First-principles data

Q: What does GGA-PBEsol give for cubic zinc monosulfide (ε_biax = +1.5% in the (110) plane, all other strains zero)?
A: The min. optical phonon freq. at Γ (imag. as negative) is 263.0 cm^-1, the mean electronic dielectric constant ε∞ is 6.085 and the long-wavelength refractive index n∞ averaged over polarisation directions is 2.467.
In experiments on unstrained ZnS (F-43m), the electronic permittivity is 5.13. In experiments on unstrained ZnS (sphalerite, F-43m), the refractive index is 2.37 (at 589 nm).

Q: What does PBE+D3(BJ) give for tungsten diarsenide (WAs2) (I4/mmm)?
A: The min. optical phonon freq. at Γ (imag. as negative) is 139.5 cm^-1.

Task: estimate the PET-MAD-S 1.6+D3(BJ) (machine-learned potential) result for ordered In0.5Ga0.5S (P63mc).
Answer: min. optical phonon freq. at Γ (imag. as negative) 23.09 cm^-1

Q: What does GGA-PBE give for magnesium hafnate (MgHfO3) (C2/m)?
A: The min. optical phonon freq. at Γ (imag. as negative) is 53.78 cm^-1, the mean electronic dielectric constant ε∞ is 3.624 and the long-wavelength refractive index n∞ averaged over polarisation directions is 1.904.

Task: estimate the PET-OMat-S (machine-learned potential) result for As1 B2 Ga1 Sb2 (P3m1).
Answer: min. optical phonon freq. at Γ (imag. as negative) 55.25 cm^-1

Q: What does rigid-ion Morse (force field) give for GeSiO4 (Cmmm) (+2.4% uniaxial strain along [001])?
A: The min. optical phonon freq. at Γ (imag. as negative) is 97.46 cm^-1.

Task: estimate the optB88-vdW result for half-Heusler HfNiSn (F-43m) (-4.5% uniaxial strain along [111], other dimensions held).
Answer: min. optical phonon freq. at Γ (imag. as negative) 172.3 cm^-1

Task: estimate the GGA-PBEsol result for 4H-SiC (P63mc) (+2% biaxial strain in the (11-20) plane, other dimensions held).
Answer: min. optical phonon freq. at Γ (imag. as negative) 187.0 cm^-1, mean electronic dielectric constant ε∞ 7.330 and long-wavelength refractive index n∞ averaged over polarisation directions 2.708
When unstrained SiC (4-layer polytype, P63mc) is measured, the electronic permittivity is 6.78 (along c, fit to measured refractive indices). When unstrained SiC (4H, P63mc) is measured, the refractive index is 2.712.

Task: estimate the MACE-MPA-0 (machine-learned potential) result for Cd1 Li2 Se4 Si1 (I-4).
Answer: min. optical phonon freq. at Γ (imag. as negative) 58.57 cm^-1

Task: estimate the GGA-PBE result for lanthanum yttriate (LaYO3) (P3m1) (+1.2% biaxial strain parallel to (0001)).
Answer: min. optical phonon freq. at Γ (imag. as negative) 112.5 cm^-1, mean electronic dielectric constant ε∞ 4.627, long-wavelength refractive index n∞ averaged over polarisation directions 2.151 and birefringence (ne − no) -0.036

Q: What does GGA-PBEsol give for PtPbSeTe (P4/mmm)?
A: The min. optical phonon freq. at Γ (imag. as negative) is -66.03 cm^-1.

Task: estimate the GGA-PBEsol result for CuBr (Pa-3).
Answer: min. optical phonon freq. at Γ (imag. as negative) 54.80 cm^-1